Simulation summary

- tetragonal strontium zinc oxide (space group P4/mmm): r²SCAN volume 13.8 Å³ per atom [experiment: SrZnO2 (Pnma): volume 13.90 Å³/atom (diffraction)]
- monoclinic titanium niobium sulfide (TiNbS4) (space group P2/m): r²SCAN volume 20.2 Å³ per atom